First-principles data

r²SCAN run on LaC8 (lanthanum carbide) [No. 191], (10-10) surface, 8.6 Å film finished: mean nearest-neighbour (NN) spacing = 1.544 Å, slab thickness d between the centres of the outermost atoms = 8.190 Å, smallest interatomic separation = 1.420 Å
r²SCAN run on Mg-Ga-Al compound Mg6Ga5Al [No. 71], neutral Mg-site vacancy (VMg) (next to 2 Al, 6 Ga and 4 Mg), 36-atom cell, from the pure elements finished: formation enthalpy = 0.6 eV
r²SCAN+rVV10 run on Ti-Ni-Al compound Ti2Ni2Al [No. 127], Co-on-Ni substitution (CoNi), 1 in 12 finished: DOS within ~0.4 eV of EF = 0.617 states/eV per atom
HSE06 run on ZnGeSn2O6 [R3], Al substituting for Ge, 1 in 4 (remark: doubtful: it includes the strain energy of another functional's geometry) finished: substitution energy = -4.6 eV
revTPSS run on zircon-type BiVO4 finished: atomic volume = 14 A^3/atom [observed: volume 14.63 Å³/atom (diffraction)]
PBEsol+D3(BJ) run on SnTeS4 [Pmn21], sheet, 2 layers finished: valence band maximum below the vacuum level = 5.9 eV
r²SCAN run on Zr-Ti-Cu compound ZrTiCu [No. 107], (1 0 0) surface, 9.2 Å film finished: mean nearest-neighbour (NN) spacing = 2.680 Å, slab thickness d between the centres of the outermost atoms = 7.588 Å, smallest interatomic separation = 2.554 Å
vdW-DF run on Co5Cu3Al2 [Pm] finished: total magnetic moment per atom = 0.6 μ_B/atom
r²SCAN-L run on Na4AgI5 (sodium silver iodide) [No. 166], (11-20) surface, 8.9 Å film (remark: doubtful: it includes the strain energy of another functional's geometry) finished: surface formation energy = 0.2 J/m2
PET-MAD-S 1.6 (machine-learned potential) run on Rb2NaLiCu2As2 [Pm] finished: Debye temperature ΘD from the average sound velocity = 195.4 K
PET-OMat-S (machine-learned potential) run on Mg-Zr compound Mg4Zr5 [No. 139] finished: elastic tensor component C44 = 33.90 GPa, Poisson's ratio (Voigt–Reuss–Hill average) = 0.317, longitudinal acoustic velocity (polycrystalline average) = 4.543 km s⁻¹, transverse elastic wave velocity in the polycrystal = 2.350 km s⁻¹, Debye temperature ΘD from the average sound velocity = 277.4 K
r²SCAN run on Rh3P2 (rhodium phosphide) [No. 21], S-on-P substitution (SP), 1 in 12 finished: DOS within ~0.4 eV of EF = 0.479 states/eV per atom
r²SCAN run on La3BiO7 [Cmcm], Ca substituting for La (7-fold site), 1 in 12 finished: net spin magnetic moment per cell = 1 μ_B, largest atomic spin magnetic moment = 0.648 μ_B
r²SCAN run on NaInSi2O6 clinopyroxene, B-on-Si substitution (BSi), 1 in 8 (remark: doubtful: two programs disagree under PBEsol) finished: substitution energy = 4.3 eV
r²SCAN run on Sc-Mo-Ni compound ScMoNi6 [No. 25], Mn-on-Mo substitution (MnMo), 1 in 4 finished: substitution energy = -0.1 eV
r²SCAN run on Sc2Mn3Al [R-3m] (remark: doubtful: it includes the strain energy of another functional's geometry) finished: formation energy per atom = 0.0 eV atom⁻¹
HSE06 run on SnS2 (tin sulfide) [No. 141], Fe-on-Sn substitution (FeSn), 1 in 8 (remark: doubtful) finished: calculated largest eigenvalue gap in the neighborhood of the Fermi level = 1.334 eV [observed: undoped SnS2 (CdI2 type, berndtite, P-3m1): band gap 2.2 eV]
PBEsol run on CaTiF6 (calcium titanium fluoride) [No. 225] finished: atomic volume = 17 A^3/atom [observed: CaTiF6 (R-3m): volume 16.99 Å³/atom (diffraction)]
AM05 run on K3In2Br5 [I4/mmm], neutral K vacancy (site 1 of 2), 30-atom cell, from the pure elements (remark: doubtful: it includes the strain energy of another functional's geometry) finished: formation enthalpy = 3.4 eV
WC run on LiMgN [F-43m], (110) surface, 8.8 Å film finished: E_vac − E_CBM = 2.6 eV
r²SCAN run on Y3RhPd2InSn2 [No. 8] finished: lattice constant a = 7.699 Å, unit-cell parameter b = 13.39 Å, unit cell dimension c = 3.739 Å
PBEsol run on Zr4GeC2As [No. 187] finished: atomic volume = 16 A^3/atom
r²SCAN run on GaAlS3 (gallium aluminum sulfide) [No. 155], P-on-S substitution (PS) (site 1 of 2), 1 in 24 finished: substitution energy = 2.4 eV
r²SCAN+SOC run on Sr-Ga-Bi compound Sr5Ga5Bi [No. 187] finished: DOS within ~0.4 eV of EF = 0.275 states/eV per atom